(001) PbAlRh2 surface (space group P4/mmm, No. 123)
functional: DFT (r2SCAN)
surface formation energy: 0.2 J m-2

Os6Sc2Ba2NaSi6 (space group I4/mmm, No. 139)
functional: DFT (r2SCAN)
total magnetic moment per atom: 0.0 Bohr magnetons per atom

(10-11) Cu2MgCaP2 surface (space group P-3m1, No. 164)
functional: r²SCAN+rVV10
surface formation energy: 1.1 J m-2

FeCr3N2 (space group P4/nmm)
functional: DFT (r2SCAN)
atomic volume: 10 Å³ per atom

BiBO3 (space group P212121, No. 19)
functional: DFT (r2SCAN)
K_0: 55 GPa

(11-20) WO3 surface (space group P63cm, No. 185), on: cation
functional: r²SCAN+U
adsorption energy for H2O bound to a cationic metal or metalloid centre: -1.14 eV
adsorption energy for NH3 bound to a cationic metal or metalloid centre: -1.52 eV
H2O adsorption energy minus NH3 adsorption energy on a metal/metalloid cation: 0.37 eV

Tl2Nb5Te2 (space group I4/mmm, No. 139)
functional: DFT (PBEsol)
atomic volume: 22 Å³ per atom

TcCuO4 (space group R-3, No. 148)
functional: r²SCAN+U+rVV10
atomic volume: 16 Å³ per atom

B4 MgSe
functional: TDDFT on the F centre (PBE0, in an embedded cluster)
TDDFT mean energy of the F-centre absorption band: 2.75 eV
TD-DFT energy of the lowest component of the F-centre absorption band: 2.58 eV
F-center band splitting (TDDFT): 0.52 eV

AlIn3Tl4S8 (space group P4/nbm, No. 125)
functional: r²SCAN+rVV10
total magnetic moment per atom: 0.0 Bohr magnetons per atom

ZnZr3O (space group Cmcm, No. 63)
functional: DFT (r2SCAN)
atomic volume: 17 Å³ per atom

Fe3LaBa2O8 (space group P4/mmm, No. 123)
functional: DFT (r2SCAN)
enthalpy of formation: -2.5 eV/atom

Al2CuO4 (space group P4122, No. 91)
functional: r²SCAN+U
atomic volume: 9 Å³ per atom
expt.: Al2CuO4 (Fd-3m): volume = 9.40 Å³/atom (diffraction)

Y3Sb (space group P42/n, No. 86)
functional: DFT (PBEsol)
enthalpy of formation: -0.7 eV/atom

Zn4Mg4As2Te3Se2 (space group R3m, No. 160), neutral Te vacancy (V_Te)
functional: r²SCAN+rVV10
vacancy-induced change in total magnetic moment: 0.00 Bohr magnetons

Be8Zn2Se7S3 (space group P1, No. 1)
functional: G0W0 from r²SCAN (with r²SCAN's spin-orbit coupling added)
theoretical direct bandgap E_g,dir (G0W0 with SOC): 4.27 eV
theoretical offset of the smallest direct gap above the band gap in G0W0 with SOC: 0.08 eV